{"compound": "monoclinic ScTaO4", "space_group": "Pc", "system": "nitrogen incorporated on the oxygen sublattice (site 1 of 4), 12.5% N substitution", "method": "GGA-PBEsol", "cell spin magnetic moment [μ_B]": 1}
{"compound": "hcp Al", "space_group": "P63/mmc", "system": "(10-10) surface, 12.4 Å film", "method": "MS2", "remark": "doubtful: it includes the strain energy of another functional's geometry", "specific surface energy [J m-2]": 1.01, "measured": "Al (Fm-3m): mean surface energy 1.14 J/m² (in ultra high vacuum or helium)"}
{"compound": "rhombohedral ordered AlP0.2As0.8", "space_group": "R3m", "method": "GGA-PBE", "calculated maximum gap around the Fermi energy [eV]": 1.392, "calculated electronic gap between occupied and empty levels [eV]": 1.392}
{"compound": "AuCuSn2", "space_group": "P3m1", "system": "In substituting for Sn (site 1 of 6), 5.56% In", "method": "GGA-PBEsol", "D(E) averaged from about 0.4 eV below to about 0.4 eV above EF [states/eV per atom]": 0.319}
{"compound": "hexagonal ordered Mg0.75Zn0.25S(11-20) surface", "space_group": "P-6m2", "system": "slab thickness = 6.3 Å", "method": "GGA-PBEsol", "nearest-neighbor distance averaged over all atoms [Å]": 2.378, "slab thickness d between the centres of the outermost atoms [Å]": 4.498, "minimum distance between any two atoms [Å]": 2.263}
{"compound": "trigonal NbAlMo(11-20) surface", "space_group": "P3m1", "system": "slab thickness = 9.0 Å", "method": "revPBE", "D(E) averaged from about 0.2 eV below to about 0.2 eV above EF [states/eV per atom]": 0.865}
{"compound": "monoclinic NbS2Cl2", "space_group": "C2/m", "method": "PBE+D3(BJ)", "cell volume per atom [Å^3/atom]": 21.0, "measured": "volume 21.75 Å³/atom (diffraction)"}
{"compound": "MgO", "system": "(110) film, about 10 Å thick, with Zn for the outermost Mg", "method": "r²SCAN", "ionization potential (IP) [eV]": 5.84}
{"compound": "wurtzite GaN(10-10) surface", "space_group": "P63mc", "system": "slab thickness = 8.4 Å", "method": "PBE+D3", "ionization potential (IP) [eV]": 5.51, "measured": "GaN (P63mc): ionisation energy 7.5 eV (p-type; sum of electron affinity and band gap)"}
{"compound": "monoclinic SnPb2Mg3Se6(010) surface", "space_group": "C2/m", "system": "slab thickness = 18.5 Å", "method": "GGA-PBE", "ionization potential (IP) [eV]": 4.08}
{"compound": "rhombohedral TiBr3", "space_group": "R-3", "system": "freestanding sheet, 1L", "method": "optB88-vdW", "magnetic moment per atom [μB per atom]": 0.25}
{"compound": "PbCl2", "system": "freestanding sheet", "method": "GGA-PBEsol", "E_vac − E_CBM [eV]": 4.29}
{"compound": "Sb3GaSeS3Te2", "space_group": "Cm", "system": "sheet, 1 layer", "method": "rev-vdW-DF2", "direction-averaged hole mass mh (harmonic mean) [m_e]": 0.626}
{"compound": "monoclinic ordered BiSbSe1.5S0.5Te", "space_group": "Pm", "system": "freestanding sheet, 2 monolayers", "method": "PBE+D3(BJ)", "calculated energy gap [eV]": 0.62}
{"compound": "monoclinic ordered Al1.5Ga0.5BP3", "space_group": "Pm", "method": "GGA-PBE", "direction-averaged hole mass mh (harmonic mean) [m_e]": 0.307, "excess enthalpy over a mechanical mixture of Pm Ga2BP3 and Pm Al2BP3 [meV/atom]": 3.967}
{"compound": "InGa5P6", "space_group": "Cm", "method": "GGA-PBEsol", "cell volume per atom [Å^3/atom]": 20.9}
{"compound": "AlSc2N3", "space_group": "Immm", "system": "(001) surface, 18.5 Å film", "method": "GGA-PBE", "ionization potential (IP) [eV]": 3.35}
{"compound": "cubic BaPtAs", "space_group": "P213", "system": "neutral arsenic-on-platinum antisite, 24-atom supercell", "method": "GGA-PBE", "D(E) averaged from about 0.4 eV below to about 0.4 eV above EF [states/eV per atom]": 0.456}
{"compound": "monoclinic AgCu2Al3(100) surface", "space_group": "C2", "system": "slab thickness = 6.8 Å", "method": "GGA-PBEsol", "nearest-neighbor distance averaged over all atoms [Å]": 2.605, "slab thickness d between the centres of the outermost atoms [Å]": 4.904, "minimum distance between any two atoms [Å]": 2.569}
{"compound": "orthorhombic MoGeSi(010) surface", "space_group": "Fdd2", "system": "slab thickness = 8.8 Å", "method": "r²SCAN", "WF [eV]": 4.33}
{"compound": "PtTe2", "space_group": "P-3m1", "method": "r²SCAN", "a [Å]": 4.045, "lattice parameter c [Å]": 5.516, "measured": "a = 4.01, c = 5.201 Å (CdI2 type)"}
{"compound": "trigonal HfZrTaSe6", "space_group": "P312", "system": "freestanding sheet, 2 monolayers", "method": "rev-vdW-DF2", "WF [eV]": 5.12}
{"compound": "hexagonal NbC(0001) surface", "space_group": "P63/mmc", "system": "slab thickness = 11.1 Å", "method": "RPBE", "D(E) averaged from about 0.2 eV below to about 0.2 eV above EF [states/eV per atom]": 0.621}
{"compound": "CoNiCu", "space_group": "I4mm", "system": "neutral Co vacancy, 27-atom cell", "method": "GGA-PBEsol", "D(E) averaged from about 0.4 eV below to about 0.4 eV above EF [states/eV per atom]": 1.000, "spin polarization P close to the Fermi level [%]": -60.31, "cell spin magnetic moment [μ_B]": 17.94, "maximum local spin moment [μ_B]": 1.759}